Simulation summary

1. Ga5As4Sb (space group Cm), (010) surface, 8.3 Å film: DFT (PBE) surface energy per unit area 0.5 J/m^2
2. ZrGe(101̄0) surface (space group P6₃/mmc, No. 194), d_slab = 9.9 Å: DFT (PBE) surface energy per unit area 1.1 J/m^2
3. GaAl4P5 (space group I-4m2), (100) surface, 3.9 Å film: HSE06 hybrid DFT calculated band gap 3.0 eV
4. NbSeTe (space group Cm), neutral Te-on-Nb antisite (next to 2 Se and 4 Te), 27-atom cell: PBE+D3(BJ) density of electronic states g(E) within roughly 0.4 eV on either side of the Fermi level 0.476 states/eV per atom
5. Hf₂Zr₃C₂N₃ (space group Immm, No. 71): PET-OMAD-S (machine-learned potential) shear modulus (VRH average) 154.3 GPa, Young's modulus (Voigt–Reuss–Hill average) 379.0 GPa, ν (Hill average) 0.228, longitudinal sound velocity vl (polycrystalline) 6.736 km s⁻¹, isotropic aggregate VS 3.998 km s⁻¹, θD from the mean sound velocity 576.0 K
6. CoNiGeSi (space group Pmc2₁, No. 26): SevenNet-l3i5 (machine-learned potential) (remark: doubtful: it relaxed to a cell whose proportions differ from the given one's by over 8%) volume per atom 13 Å³ per atom
7. InGaAlAsSb₂ (space group C222, No. 21): DFT-LDA density of electronic states g(E) within roughly 0.4 eV on either side of the Fermi level 0.387 states/eV per atom
8. wurtzite ZnTe (space group P63mc), (11-20) surface, 8.7 Å film: DFT-LDA (remark: doubtful: it includes the strain energy of another functional's geometry) surface energy per unit area 0.4 J/m^2; vs experiment: ZnTe (F-43m): surface energy = 0.56 J/m² ((110) face, fracture energy, fracture experiments)
9. CuSc(010) surface (space group Cmcm, No. 63), d_slab = 4.9 Å: DFT (PBEsol) surface energy per unit area 1.3 J/m^2
10. Al₇InGa₂As₄Sb₆ (space group Pm, No. 6): DFT (PBE) hole effective mass (harmonic mean over directions) 0.134 m_e
11. PtPdSi2 (space group Pmc21), (010) surface, 12.0 Å film: r2SCAN+SOC density of electronic states g(E) within roughly 0.2 eV on either side of the Fermi level 0.445 states/eV per atom
12. Sn₂PtSSe₅ (space group Cm, No. 8), 2D sheet, number of layers: 1: SevenNet-l3i5+D3(BJ) (machine-learned potential) cleavage energy Ecl 0.4 J/m^2
13. HgSO₄(100) surface (space group Pmn2₁, No. 31), d_slab = 9.8 Å: HSEsol calculated band gap 3.1 eV; vs experiment: bulk HgSO4 (Pmn21): band gap = 4.13 eV (298 K, UV-Vis-NIR transmittance)
14. RuAl₂N₃ (space group Pmmn, No. 59): DFT (PBEsol) lattice constant a 2.872 angstrom, b 4.148 angstrom, cell length c 8.857 angstrom, crystallographic density Dx 6.202 g cm⁻³, average nearest-neighbour interatomic distance 2.010 angstrom, minimum distance between any two atoms 1.997 angstrom
15. Mo6IrPt (space group Pm-3), Cu substituting for Pt, 1 in 4: DFT (PBEsol) ΔE_sub 0.9 eV
16. CoPtPdNi (space group Pmmm, No. 47), Al(Ni) center, x_Al = 25%: DFT (PBE) density of electronic states g(E) within roughly 0.4 eV on either side of the Fermi level 1.293 states/eV per atom, spin polarisation near the Fermi level -66.67 %, cell spin magnetic moment 12.2 Bohr magnetons, largest atomic spin magnetic moment 1.974 Bohr magnetons